DFT results

According to r2SCAN+D3(BJ)-ATM, WSeTe in P63mc (biaxially strained by -2.25% in the (0001) plane) has an atomic volume of 22 Å³ per atom.
According to GGA-PBEsol, Na2MoO3 in C2/m has a ΔE_f of -1.8 eV atom⁻¹.
At the GGA-PBE level, 4H-silicon carbide in P63mc (biaxially strained by +2.4% in the (0001) plane) shows an atomic volume of 11 Å³ per atom. Experiment gives unstrained SiC (R3m) a volume of 10.34 Å³/atom (diffraction).
According to LDA, elpasolite Cs2NaLaCl6 in Fm-3m has a calculated smallest direct gap of 4.753 eV.
At the PET-OMAD-S (machine-learned potential) level, Cd2Hg6S7Se in Cm shows a Voigt–Reuss–Hill shear modulus of 14.04 GPa, an aggregate Young's modulus Y (VRH) of 38.93 GPa, a Poisson's ratio (Hill) of 0.387, a longitudinal wave velocity of the polycrystalline aggregate of 3.286 km s⁻¹, a polycrystalline transverse sound velocity of 1.414 km s⁻¹ and a Θ_D (elastic) of 161.4 K.
According to rev-vdW-DF2, Ga2AlB3N6 in P3m1 has a DOS near E_F (about ±0.4 eV) of 0.285 states/eV per atom.
At the GGA-PBEsol level, soda niter (sodium nitrate) shows a low-frequency dielectric constant of 5. In the lab, NaNO3 (R-3c) shows a static permittivity of 5.2 (293 K).
At the LDA level, Al8P5As3 in Pm shows a ΔE_f of -0.6 eV atom⁻¹.
According to GGA-PBE, InGa2NAs2 in P3m1 has a calculated energy band gap of 0.0 eV.
According to GGA-PBE, ScInAl2N4 in P3m1 (biaxially strained by -1.5% in the (11-20) plane) has a low-frequency dielectric constant of 11.
According to GGA-PBEsol, Mn2PtNi5 in Cmmm (+2% uniaxial deformation along [100]) has an atomic volume of 12 Å³ per atom.
According to SevenNet-0 (machine-learned potential), Sr2FeTaO6 in P4/mmm has a Voigt–Reuss–Hill shear modulus of 82.59 GPa, an aggregate Young's modulus Y (VRH) of 208.8 GPa, a second-order elastic constant C11 of 313.9 GPa, a second-order elastic constant C12 of 87.71 GPa, a second-order elastic constant C13 of 80.90 GPa and a second-order elastic constant C33 of 218.8 GPa.
At the GGA-PBE level, GaBNAs in Pmm2 (remark: doubtful: it includes the strain energy of another functional's geometry) shows a ΔE_f of 0.0 eV atom⁻¹.
According to PET-OMat-S+D3(BJ) (machine-learned potential), Ga4PAs3 in R3m (remark: without LO-TO splitting) has a top zone-centre optical mode of 356 1/cm.
At the LDA level, wurtzite copper(I) iodide in P63mc (remark: without LO-TO splitting) shows a top zone-centre optical mode of 164 1/cm. As measured, CuI (F-43m) has a highest zone-centre phonon of 126 cm⁻¹ (300 K, inelastic neutron scattering).
According to LDA, eta2-AlCu (biaxially strained by +2.4% in the (001) plane) has an atomic volume of 14 Å³ per atom. Measurements on unstrained AlCu (C2/m) find a volume of 14.03 Å³/atom (diffraction).